Calculated properties

Compound & Space group & System & Theory & Ionization potential [eV] & experiment \\
\hline
HfO2 & P42/nmc & (100) surface, 14.4 Å film & PBE & 5.73 & - \\
orthorhombic Si3C2Ge(110) surface & C2221 & slab thickness = 4.5 Å & PBEsol & 4.25 & - \\
tetragonal CsTlClI(110) surface & P4mm & slab thickness = 17.1 Å & r²SCAN & 5.05 & - \\
monoclinic MoSSe & C2/m & isolated sheet, 2L & PBE+D3(BJ) & 5.20 & - \\
rhombohedral Hf3SSe5 & R3 & isolated sheet, thickness 1 layer & rev-vdW-DF2 & 5.79 & - \\
monoclinic SnGeSb2Te5(010) surface & Cm & slab thickness = 6.2 Å & HSE06 & 4.83 & - \\
orthorhombic Cd3SSe2(010) surface & Imm2 & slab thickness = 19.1 Å & r²SCAN & 6.06 & - \\
InSb & - & (110) slab, around 11 angstroms thick, outermost antimony swapped out for bismuth & PBE & 4.09 & - \\
trigonal GaAlAsSb(11-20) surface & P3m1 & slab thickness = 6.3 Å & HSE06 & 5.46 & - \\
orthorhombic Sb2Se3 & Pnma & isolated sheet, 2L & PBEsol+D3 & 5.02 & Sb2Se3 (orthorhombic, Pbnm setting, Pnma): ionisation energy = 5.13 eV ((100) face, XPS valence band edge and secondary electron cut-off) \\
monoclinic Ga3AlP2As2(010) surface & Cm & slab thickness = 7.9 Å & PBE & 5.30 & - \\
trigonal BeCl2 & P-3m1 & isolated sheet, 3L & r2SCAN+D3(BJ) & 7.98 & - \\